Calculated properties

monoclinic Cu$_{6}$Si$_{2}$O$_{7}$ in P2/c; HSE06; calculated band gap: 1.58 eV
orthorhombic Cd$_{4}$SSe$_{2}$Te in Pmm2, under 2 GPa pressure; r2SCAN (remark: doubtful); m$_{h}$* (harmonic average over directions): 0.265 m_0
tetragonal BaHgAsF in P4/nmm; PET-MAD-S 1.6 (machine-learned potential) (remark: without LO-TO splitting); highest Γ-point phonon frequency: 232 cm-1
tetragonal Sc$_{2}$MoO$_{6}$ in I$\bar{4}$2m, at the lattice parameters of Lu$_{2}$MoO$_{6}$; PET-OMAD-S (machine-learned potential); second-order elastic constant C$_{11}$: 113.1 GPa; second-order elastic constant C$_{12}$: 82.71 GPa; second-order elastic constant C$_{13}$: 41.93 GPa; second-order elastic constant C$_{33}$: 170.9 GPa; second-order elastic constant C$_{44}$: -20.70 GPa
orthorhombic Co$_{7}$Ni$_{5}$ in Pmm2; N12; DOS near E$_{F}$ (about ±0.4 eV): 1.223 states/eV per atom; spin polarization near the Fermi level: -62.80 %; maximum local spin moment: 1.574 Bohr magnetons
monoclinic Cu$_{3}$AsTe$_{4}$ in Pm; HSE06; DOS near E$_{F}$ (about ±0.2 eV): 0.375 states/eV per atom
rhombohedral Pb$_{4}$GeSe$_{3}$Te$_{2}$ in R$\bar{3}$m, at the lattice parameters of Pb$_{4}$SnSe$_{3}$Te$_{2}$; HSE06; ⟨d$_{NN}$⟩: 3.099 Å; avg. NN distance at the Ge site (6 neighbors): 2.959 Å
rhombohedral C$_{6}$H$_{18}$B$_{3}$Cl$_{6}$N$_{3}$Ge$_{3}$ in R3c; rVV10; average volume per atom: 12.9 Å^3/atom
Zr3Ti2Si3 in Cmcm, +1% biaxial strain in the (100) plane; r2SCAN; lattice parameter a: 3.746 Å; cell length b: 11.41 Å; unit-cell edge length c: 13.52 Å; crystal density: 5.216 g/cc; ⟨d$_{NN}$⟩: 2.608 Å; minimum first-shell distance around Zr: 2.790 Å
tetragonal LaCrCl$_{2}$F$_{4}$ in I4/mmm, -1% biaxial strain parallel to (001); HSE06; calculated band gap: 4.20 eV
tetradymite-type Bi$_{2}$SeTe$_{2}$ in R$\bar{3}$m; optB88-vdW; bulk modulus K: 30 GPa [experiment: Bi2SeTe2 (alloy, R-3m): bulk modulus 38.3 GPa (synchrotron powder diffraction)]
Sr2PtCoSi2 in P-4m2; SCAN; DOS near E$_{F}$ (about ±0.2 eV): 0.392 states/eV per atom